Computed values

crystal & space group & case & experimental value & method & remark & volume [Å³ per atom] \\
\hline
tetragonal TlBi & P4/mmm, #123 & - & - & r²SCAN+rVV10 & - & 30.8 \\
rhombohedral Co$_7$NiSi$_8$ & R3, #146 & - & - & rSCAN & - & 10.6 \\
hexagonal SnSi$_2$ & P6/mmm, #191 & - & - & PET-OMat-S (machine-learned potential) & doubtful: it relaxed to a cell whose proportions differ from the given one's by over 8% & 20.9 \\
monoclinic NbW$_3$S$_7$Se & Cm, #8 & - & - & PBE+D3(BJ) & - & 17.9 \\
Ba3SrO4 & Pm-3m & +1.5% uniaxial strain along [001] & - & MACE-MPA-0 (machine-learned potential) & - & 21.0 \\
trigonal In$_6$NP$_3$Sb$_2$ & P3m1, #156 & - & - & PBE & - & 27.7 \\
monoclinic HfGe$_2$TiO$_8$ & C2/m, #12 & biaxially strained by +1% in the (010) plane & - & PET-OMat-S (machine-learned potential) & - & 10.9 \\
Cd & Fm-3m & - & Cd (P63/mmc): volume 21.59 Å³/atom (diffraction) & AM05 & - & 20.8 \\
monoclinic MgZn$_2$O$_3$ & Cc, #9 & -1.5% strain applied along the [001] axis & - & rigid-ion Morse (force field) & - & 11.7 \\
W3MoSe8 & P-6m2 & +1.5% uniaxial strain along [1-100] & - & rev-vdW-DF2 & - & 20.8 \\
tetragonal K$_2$SrSnCl$_6$ & P4/mmm, #123 & - & - & PBE & - & 35.7 \\
CLYC (Cs$_2$LiYCl$_6$) & - & - & volume 28.82 Å³/atom (diffraction) & vdW-DF-C09 & - & 27.6 \\
Sr2Ca2Bi2O & Imm2 & - & - & PBEsol & - & 28.6 \\
orthorhombic NiGe & Pnma & - & volume 13.40 Å³/atom (diffraction) & PBEsol & - & 13.1 \\
hexagonal CrSe & P6$_3$/mmc, #194 & - & volume 17.69 Å³/atom (diffraction) & PBEsol & not the ground state & 16.9 \\
triclinic In$_2$Al$_2$SbPAs$_2$ & P1, #1 & P1 ordering, 56% unlike pairs & - & PET-OMAD-S+D3(BJ) (machine-learned potential) & - & 25.2 \\
rhombohedral Mg & R$\bar{3}$m, #166 & - & Mg (P63/mmc): volume 23.24 Å³/atom (diffraction) & MEAM (force field) & - & 23.2 \\
cubic Mo$_6$AgPt & Pm$\bar{3}$, #200 & - & - & PBEsol & - & 15.3 \\
Nb4CN3 & P-3m1 & - & - & PBEsol & - & 10.8 \\
HfSiO4 & P-421m & at 10 GPa & HfSiO4 (I41/amd) at ambient pressure: volume 10.73 Å³/atom (diffraction) & PBEsol & - & 9.8 \\
tetragonal ordered Ge$_{0.125}$Si$_{0.875}$ & P$\bar{4}$m2, #115 & - & - & PBEsol & - & 20.4 \\
potarite (PdHg) & - & - & volume 16.95 Å³/atom (diffraction) & r²SCAN & - & 17.7 \\
MgCdS2 & R-3m & -0.75% biaxial strain in the (0001) plane & - & PBE & - & 19.2 \\
Ge3C5 & Cm & at 1.5 GPa & - & optB88-vdW & - & 12.8 \\